Simulation summary

According to DFT (r2SCAN), NaFeTiS4 (Cm) (at 2.5 GPa) (remark: doubtful: the cell isn't fully relaxed) has a volume per atom of 18 A^3/atom. At the DFT-PBEsol level, CsH2I (Pmmn) shows a volume per atom of 30 A^3/atom. At the BEEF-vdW level, ordered Sr₀.₅Ca₀.₅HgSn (P3m1, #156) shows a volume per atom of 30 A^3/atom. According to PET-OMat-S (machine-learned potential), Ag₃Ga (Pm3̄m, #221) (-1.6% biaxial strain in the (111) plane) has a volume per atom of 17 A^3/atom. According to HISS+SOC, KAgO₂ (C2/c, #15) has a volume per atom of 20 A^3/atom. According to DFT (r2SCAN), ordered Sr₀.₅Ca₀.₅Ir₂Ge₂ (Cmmm, #65) has a volume per atom of 18 A^3/atom. According to DFT-PBEsol, Pd₂CuSn (Fmmm, #69) has a volume per atom of 15 A^3/atom. At the PET-OMat-S (machine-learned potential) level, NbFeCoSi (F-43m) shows a volume per atom of 13 A^3/atom. According to DFT-PBEsol, NaAgS (Cmme) has a volume per atom of 24 A^3/atom. In the lab, unstrained SiO2 (P3221) shows a volume of 13.03 Å³/atom (diffraction). At the MACE-MPA-0 (machine-learned potential) level, beta-cristobalite silica (I4̄2d, #122) (+4.5% biaxial strain in the (110) plane) shows a volume per atom of 17 A^3/atom. Measurements on LaAuO3 (Pbcm) find a volume of 15.02 Å³/atom (diffraction). At the DFT (LDA) level, LaAuO3 (Ama2) shows a volume per atom of 14 A^3/atom. At the MACE-MPA-0 (machine-learned potential) level, IrPtO₄ (Cmmm, #65) shows a volume per atom of 11 A^3/atom. According to HSE06+D3(BJ), Y2In2Se5S (Cm) has a volume per atom of 27 A^3/atom. According to DFT-PBEsol, Na₂ZnSnS₄ (I4̄2m, #121) has a volume per atom of 24 A^3/atom. At the DFT-PBEsol level, In2SbAs (P-4m2) shows a volume per atom of 31 A^3/atom. At the DFT (r2SCAN) level, B₂NP (P4̄m2, #115) (+1% uniaxial strain along [001]) shows a volume per atom of 9 A^3/atom.